First-principles data

HSE gives MgSnP₂ (I-42d, #122) a calculated smallest direct band-gap energy E_g,dir of 2.13 eV, a calculated E_g (with SOC) of 2.11 eV, a ρ of 3.41 g/cm³ and an energy relative to the most stable decomposition products of -3 meV atom⁻¹.
HSE gives Na₁₂Ce₇O₁₉(O₂) (P1, #1) a calculated smallest direct band-gap energy E_g,dir of 3.64 eV and a calculated E_g (with SOC) of 3.54 eV.
HSE gives tetradymite-type Bi₂TeSe₂ a calculated smallest direct band-gap energy E_g,dir of 1.19 eV and a calculated E_g (with SOC) of 0.18 eV. Experimentally, Bi2TeSe2 (alloy, R-3m) has a band gap of 0.25 eV (ARPES at 10-80 K).
HSE gives CaO2 (I4/mcm) a calculated smallest direct band-gap energy E_g,dir of 5.24 eV.
HSE predicts that AgCuHgSiSe₄ (I-4, #82) has a calculated smallest direct band-gap energy E_g,dir of 0.86 eV and a calculated E_g (with SOC) of 0.79 eV.
r²SCAN gives MgGa₂Al₂O₇ (P2₁/m, #11) a calculated smallest direct band-gap energy E_g,dir of 3.48 eV.
r²SCAN predicts that BeSiAs2 (Pmc21) has a calculated smallest direct band-gap energy E_g,dir of 1.19 eV.
HSE06+D3 gives Sn₂P₂Se₆ (tin selenohypodiphosphate) (R-3, #148) a calculated smallest direct band-gap energy E_g,dir of 1.65 eV, a calculated E_g (with SOC) of 1.36 eV, a ρ of 4.98 g/cm³ and an energy relative to the most stable decomposition products of 52 meV atom⁻¹. In experiments on Sn2P2Se6 (phase not stated), the density is 5.11 g/cm³ (monoclinic). In experiments on Sn2P2Se6 (Pc), the band gap is 2.0 eV (77 K).